## C8H4N2 (space group #14)
HSE06+D3 results
calculated band gap: 4.35 eV

## PbSiC2 (space group #160)
rev-vdW-DF2 results
density of states within about 0.2 eV of the Fermi energy: 0.253 states/eV per atom

## Ni2ZrSi2 (space group #139)
rMS-RPBEl results
calculated band gap: 0.00 eV

## FeCo4In5 (space group P4/mmm)
PET-OMat-S (machine-learned potential) results
min. optical phonon freq. at Γ (imag. as negative): 52.51 cm⁻¹

## V2Ti3N4 (space group #12), at 12 GPa
r²SCAN results
volume per atom: 9.6 Å³/atom

## CmPd3 (space group #221), +3% uniaxial strain along [110], other dimensions held
rVV10 results
density of states within about 0.4 eV of the Fermi energy: 0.540 states/eV per atom
maximum local spin moment: 6.641 μB

## CuCo3CaB (space group #191), +1.5% biaxial strain in the (0001) plane
rMS-RPBEl results
magnetic moment per atom: 0.46 Bohr magnetons per atom

## MgGeO2 (space group I4mm)
MACE-MPA-0+D3(BJ) (machine-learned potential) results
formation energy per atom: -1.89 eV atom⁻¹

## chalcopyrite ZnGeP2 (space group I-42d), +2% uniaxial strain along [110]
r²SCAN results
volume per atom: 20.1 Å³/atom
measured: unstrained ZnGeP2 (I-42d): volume 20.05 Å³/atom (diffraction)

## Bi4CaSrO8 (space group #8)
r2SCAN+D3(BJ) results
remark: doubtful
hole eff. mass (directional harmonic avg.): 1.834 mₑ

## Sr4Bi3SbO14 (space group C2/m)
SevenNet-l3i5 (machine-learned potential) results
Hill-averaged shear modulus G_H: 59.69 GPa
E_Hill: 149.7 GPa
ν_VRH: 0.254
longitudinal wave velocity of the polycrystalline aggregate: 5.283 km s⁻¹
v_t (polycrystal): 3.033 km s⁻¹
Debye characteristic temperature from elastic data: 403.2 K

## Na2Bi2O2SSe (space group P4mm)
HSE06+D3 results
calculated band gap: 1.75 eV

## Al2Cr3MoC2 (space group #156)
r²SCAN results
formation energy per atom: -0.11 eV atom⁻¹

## Na2AgBiS4 (space group P4/n), P-4 order with 33% unlike pairs
HSE results
calculated band gap: 0.31 eV

## NbS2 (niobium disulfide), free-standing 2D crystal, +2% uniaxial strain in its plane, at right angles to a shortest lattice vector
PET-OMat-S (machine-learned potential) results
remark: without LO-TO splitting
top zone-centre optical mode: 373 cm⁻¹

## Ti4O5 (space group #87), +1% biaxial strain in the (001) plane
SevenNet-0 (machine-learned potential) results
volume per atom: 10.3 Å³/atom

## Al6OsReU4 (space group #164), +1.5% uniaxial strain along [0001]
r²SCAN results
magnetic moment per atom: 0.90 Bohr magnetons per atom

## W2Ti (space group #194)
HSE results
density of states within about 0.4 eV of the Fermi energy: 0.381 states/eV per atom

## CuIrTi2Hf2 (space group #123), -1.2% biaxial strain in the (001) plane
DFT-LDA results
volume per atom: 15.9 Å³/atom

## MoTaS2Se2, free-standing 2D crystal
DFT-LDA results
density of states within about 0.2 eV of the Fermi energy: 0.543 states/eV per atom

## Zn3HgMgTe5 (space group #44)
PET-MAD-S 1.6 (machine-learned potential) results
volume per atom: 30.8 Å³/atom

## Cu2BaO2 (space group #141), -1.5% biaxial strain in the (110) plane
GGA-PBEsol results
volume per atom: 16.0 Å³/atom
measured: unstrained Cu2BaO2 (I41/amd): volume 16.48 Å³/atom (diffraction)

## FeRuIrMgC (space group #47)
GGA-PBEsol results
remark: not the ground state
density of states within about 0.2 eV of the Fermi energy: 0.805 states/eV per atom
DOS spin polarization near E_F: -15.63 %
Hill-averaged shear modulus G_H: 120.8 GPa
E_Hill: 305.1 GPa
maximum local spin moment: 1.476 μB
ν_VRH: 0.262

## In3HgSr (space group #107), on the lattice of SrCuIn3
GGA-PBEsol results
calculated band gap: 0.00 eV

## CrPdO4 (space group #65), spins parallel
rMS-RPBEl results
density of states within about 0.4 eV of the Fermi energy: 0.333 states/eV per atom
DOS spin polarization near E_F: 63.79 %
maximum local spin moment: 1.913 μB

## 6R-tantalum diselenide (space group #160)
DFT-LDA results
density of states within about 0.2 eV of the Fermi energy: 0.642 states/eV per atom

## Pd8Ge (space group #139)
r²SCAN results
bulk elastic modulus: 182 GPa

## Pd3ScCd2 (space group #123)
r²SCAN results
min. optical phonon freq. at Γ (imag. as negative): 82.88 cm⁻¹

## C16H6S6 (space group #15), at 1 GPa
r2SCAN+D4 results
hole eff. mass (directional harmonic avg.): 1.136 mₑ

## In2Cu3 (space group #12)
r²SCAN results
minimum distance from Cu to any other atom: 2.467 Å

## AuBaGe3 (space group #107)
MACE-MPA-0 (machine-learned potential) results
remark: without LO-TO splitting
top zone-centre optical mode: 170 cm⁻¹

## HfBaSe3 (space group #194)
r²SCAN results
calculated band gap: 0.00 eV